orthorhombic Co1 Rh2 W1 (No. 40) was studied in r²SCAN, where its unit cell dimension a equals 4.295 angstrom, its lattice parameter b equals 9.307 angstrom, its c-axis length equals 5.344 angstrom, its volumetric mass density equals 13.95 g/cm3, its mean distance to the closest neighbouring atom equals 2.607 angstrom and its average distance from Rh to its 12 nearest neighbors equals 2.668 angstrom.
Within r²SCAN, tetragonal Mo1 O4 Sn1 (No. 109) is found to have a unit cell dimension a of 6.648 angstrom, a c-axis length of 6.423 angstrom, a volumetric mass density of 6.521 g/cm3, a mean distance to the closest neighbouring atom of 2.025 angstrom and an average distance from Mo to its 6 nearest neighbors of 2.037 angstrom.
beta′-NbRu was studied in r²SCAN, where its unit cell dimension a equals 3.048 angstrom, its c-axis length equals 3.398 angstrom, its volumetric mass density equals 10.21 g/cm3, its mean distance to the closest neighbouring atom equals 2.744 angstrom and its average distance from Ru to its 14 nearest neighbors equals 2.924 angstrom. When it is measured, a = 3, c = 3.38 Å (diffraction).
Within PBEsol, orthorhombic Co1 La1 Ni1 (No. 74) is found to have a unit cell dimension a of 3.934 angstrom, a lattice parameter b of 8.115 angstrom, a c-axis length of 6.824 angstrom, a volumetric mass density of 7.821 g/cm3, a mean distance to the closest neighbouring atom of 2.506 angstrom and an average distance from Ni to its 3 nearest neighbors of 2.305 angstrom.
hexagonal Hf1 N2 Zr1 (No. 194) was studied in r²SCAN, where its unit cell dimension a equals 3.188 angstrom, its c-axis length equals 10.76 angstrom, its volumetric mass density equals 10.45 g/cm3, its mean distance to the closest neighbouring atom equals 2.248 angstrom and its average distance from N to its 6 nearest neighbors equals 2.281 angstrom.
Within r²SCAN, tetragonal Al1 Bi2 In2 P1 (No. 119) is found to have a unit cell dimension a of 4.467 angstrom, a c-axis length of 19.09 angstrom, a volumetric mass density of 6.152 g/cm3, a mean distance to the closest neighbouring atom of 2.682 angstrom and an average distance from Al to its 4 nearest neighbors of 2.736 angstrom.
hexagonal AgAlO2 (silver aluminum oxide) (No. 194) was studied in HSE06, where its unit cell dimension a equals 2.889 angstrom, its c-axis length equals 12.22 angstrom, its volumetric mass density equals 6.276 g/cm3, its mean distance to the closest neighbouring atom equals 1.966 angstrom and its average distance from Al to its 6 nearest neighbors equals 1.921 angstrom. Experimentally, it has a = 2.896, c = 12.219 Å (structure determination).
Within r²SCAN, tetragonal B1 Li1 Se2 (No. 122) is found to have a unit cell dimension a of 5.681 angstrom, a c-axis length of 8.796 angstrom, a volumetric mass density of 4.111 g/cm3, a mean distance to the closest neighbouring atom of 2.193 angstrom and an average distance from Se to its 2 nearest neighbors of 2.077 angstrom.
Within r²SCAN, monoclinic Al6 As1 N3 P2 (No. 6) is found to have a unit cell dimension a of 6.078 angstrom, a lattice parameter b of 3.480 angstrom, a c-axis length of 8.466 angstrom, a volumetric mass density of 3.161 g/cm3, a mean distance to the closest neighbouring atom of 2.023 angstrom and a β (conventional cell) of 91.70 degrees.
rhombohedral In1 Sc1 Te2 (No. 160) was studied in PBEsol, where its unit cell dimension a equals 4.097 angstrom, its c-axis length equals 24.13 angstrom, its volumetric mass density equals 5.894 g/cm3, its mean distance to the closest neighbouring atom equals 3.011 angstrom and its average distance from Te to its 3 nearest neighbors equals 2.912 angstrom.
Within r²SCAN, YNi (P63/mmc) is found to have a unit cell dimension a of 4.359 angstrom, a c-axis length of 5.017 angstrom, a volumetric mass density of 5.937 g/cm3, a mean distance to the closest neighbouring atom of 2.660 angstrom and an average distance from Ni to its 8 nearest neighbors of 2.736 angstrom.
A nanosheet of At2 Pb1 was studied in r2SCAN+rVV10, where its unit cell dimension a equals 4.613 angstrom, its mean distance to the closest neighbouring atom equals 3.317 angstrom and its distance between the outermost atomic planes equals 3.953 angstrom.
Within r2SCAN+D3(BJ), a nanosheet of As1 Se3 Sn1 (two layers, turned 180°, Se over a deeper Se) is found to have a unit cell dimension a of 3.848 angstrom, a mean distance to the closest neighbouring atom of 2.702 angstrom, a distance between the outermost atomic planes of 16.12 angstrom and a center-to-center interlayer distance of 9.513 angstrom.
Within r²SCAN, monoclinic Ir2 W1 (No. 12) is found to have a unit cell dimension a of 10.03 angstrom, a lattice parameter b of 2.760 angstrom, a c-axis length of 6.554 angstrom, a volumetric mass density of 21.45 g/cm3, a mean distance to the closest neighbouring atom of 2.710 angstrom and a β (conventional cell) of 104.0 degrees.
trigonal C2 In2 Mn1 Mo3 (No. 156) was studied in PBEsol, where its unit cell dimension a equals 3.066 angstrom, its c-axis length equals 13.54 angstrom, its volumetric mass density equals 8.982 g/cm3, its mean distance to the closest neighbouring atom equals 2.265 angstrom and its average distance from In to its 12 nearest neighbors equals 2.989 angstrom.
trigonal Al2 Cu3 Hf2 Ni1 (No. 156) was studied in r²SCAN, where its unit cell dimension a equals 4.150 angstrom, its c-axis length equals 7.892 angstrom, its volumetric mass density equals 9.317 g/cm3, its mean distance to the closest neighbouring atom equals 2.515 angstrom and its average distance from Al to its 6 nearest neighbors equals 2.492 angstrom.
Within r2SCAN+rVV10, alpha-tin(II) sulfide is found to have a unit cell dimension a of 11.19 angstrom, a lattice parameter b of 3.958 angstrom, a c-axis length of 4.439 angstrom, a volumetric mass density of 5.095 g/cm3, a mean distance to the closest neighbouring atom of 2.637 angstrom and an average distance from Sn to its 3 nearest neighbors of 2.643 angstrom. As measured, SnS (Pnma) has a = 11.19, b = 3.98, c = 4.33 Å (295 K, synchrotron powder XRD, on the paper's own axes) and a density of 5.2 g/cm³ (orthorhombic).
Within r²SCAN, tetragonal N1 Ta2 Zr1 (No. 129) is found to have a unit cell dimension a of 3.325 angstrom, a c-axis length of 11.16 angstrom, a volumetric mass density of 12.57 g/cm3, a mean distance to the closest neighbouring atom of 2.308 angstrom and a mean Ta NN distance of 2.455 angstrom.
Within r²SCAN, tetragonal Ca1 La1 Se2 (No. 123) is found to have a unit cell dimension a of 4.265 angstrom, a c-axis length of 6.043 angstrom, a volumetric mass density of 5.090 g/cm3, a mean distance to the closest neighbouring atom of 3.016 angstrom and an average distance from Se to its 6 nearest neighbors of 3.018 angstrom.
Within PBEsol, tetragonal Fe1 Ni2 Ta1 (No. 123) is found to have a unit cell dimension a of 3.558 angstrom, a c-axis length of 3.742 angstrom, a volumetric mass density of 12.41 g/cm3, a mean distance to the closest neighbouring atom of 2.516 angstrom and an average distance from Ta to its 12 nearest neighbors of 2.560 angstrom.
Within PBEsol, orthorhombic Fe1 Mg1 Pt2 (No. 47) is found to have a unit cell dimension a of 2.805 angstrom, a lattice parameter b of 3.608 angstrom, a c-axis length of 5.697 angstrom, a volumetric mass density of 13.54 g/cm3, a mean distance to the closest neighbouring atom of 2.678 angstrom and an average distance from Pt to its 12 nearest neighbors of 2.738 angstrom.
Within r²SCAN, orthorhombic Ge1 S2 Sc2 Te2 (No. 44) is found to have a unit cell dimension a of 5.488 angstrom, a lattice parameter b of 5.746 angstrom, a c-axis length of 11.18 angstrom, a volumetric mass density of 4.541 g/cm3, a mean distance to the closest neighbouring atom of 2.578 angstrom and an average distance from Sc to its 6 nearest neighbors of 2.783 angstrom.
Within r²SCAN, tetragonal Au1 Ge1 Hf1 Si1 (No. 129) is found to have a unit cell dimension a of 3.868 angstrom, a c-axis length of 9.249 angstrom, a volumetric mass density of 11.43 g/cm3, a mean distance to the closest neighbouring atom of 2.722 angstrom and an average distance from Hf to its 12 nearest neighbors of 2.949 angstrom.
Within r²SCAN, Cu3Au-type PtCu3 is found to have a unit cell dimension a of 3.689 angstrom, a volumetric mass density of 12.76 g/cm3, a mean distance to the closest neighbouring atom of 2.608 angstrom and an average distance from Cu to its 12 nearest neighbors of 2.608 angstrom. When it is measured, a = 3.68 Å (cP4).